We ran GGA-PBE on ordered Zr₀.₅Ti₁.₅N [Amm2] and found that its theoretical VBM–CBM gap is 0.00 eV. We ran GGA-PBEsol on T2-Al₂C₂Mg and found that its theoretical VBM–CBM gap is 1.66 eV. When γ-TiAl [P4/mmm] (at 5 GPa) is calculated with DFT-LDA, the volume is 14.7 Å³ per atom. We ran r²SCAN+D3(BJ) on 2H-S₂Sn (-3% biaxial strain in the (0001) plane) and found that its conduction-band effective mass is 0.42 mₑ. We ran GGA-PBE on NaCl-type BZr (on the lattice of ZrC) and found that its density of states N(E) averaged over approximately E_F ± 0.2 eV is 0.526 states/eV per atom and its mean Fermi speed is 6.858 10⁵ m/s. When In [I4/mmm] (+1.5% biaxial strain in the (110) plane) is calculated with r²SCAN, the volume is 26.2 Å³ per atom. As measured, unstrained In (I4/mmm) has a volume of 26.02 Å³/atom (diffraction). When B1 BaTe is calculated with PBE+D3(BJ), the harmonic average of the effective mass of holes over crystal directions is 0.386 mₑ. When AlBNP [P3m1] (-1% uniaxial strain along [11-20]) is calculated with rSCAN, the conduction-band effective mass is 0.42 mₑ. We ran GGA-PBEsol on D022 VAl3 [I4/mmm] and found that its elastic stiffness c13 is 49.41 GPa, its elastic stiffness c33 is 276.0 GPa, its elastic stiffness c44 is 107.3 GPa, its Poisson's ratio ν_H in the Hill approximation is 0.177, its speed of sound (longitudinal, polycrystalline) is 8.388 km/s and its transverse acoustic velocity v_T in polycrystalline form is 5.253 km/s. When zinc-blende BP [F4̄3m] (+2% uniaxial strain along [111]) is calculated with GGA-PBEsol, the bulk modulus K is 159 GPa. When unstrained BP (cubic zinc-blende, F-43m) is measured, the bulk modulus is 179 GPa (single crystal, 300 K, single-crystal synchrotron XRD in diamond anvil cell). We ran GGA-PBEsol on NiSc [Pm3̄m] (remark: without LO-TO splitting) and found that its highest-frequency Γ mode without LO–TO splitting is 200 1/cm. When vacancy-ordered double perovskite Br₆PdRb₂ is calculated with GGA-PBEsol, the theoretical direct gap E_g,dir is 0.439 eV. When NTaV [P4/nmm] is calculated with RPBE, the density of states N(E) averaged over approximately E_F ± 0.2 eV is 0.460 states/eV per atom. When BCNbV [P3m1] is calculated with GGA-PBEsol (remark: without LO-TO splitting), the highest-frequency Γ mode without LO–TO splitting is 675 1/cm. When ordered In₀.₇₅Al₀.₂₅As [P4̄m2] is calculated with PET-OMAD-S (machine-learned potential), the Hill shear modulus is 25.89 GPa, the polycrystalline Young's modulus (Hill) is 67.13 GPa, the elastic stiffness c11 is 95.54 GPa, the elastic stiffness c12 is 24.74 GPa, the elastic stiffness c13 is 44.29 GPa and the elastic stiffness c33 is 76.78 GPa. We ran DFT-LDA on Pd₂Si₂Y [I4/mmm] and found that its theoretical VBM–CBM gap is 0.00 eV. Experiment gives it a band gap of 0 eV (a metal, no gap).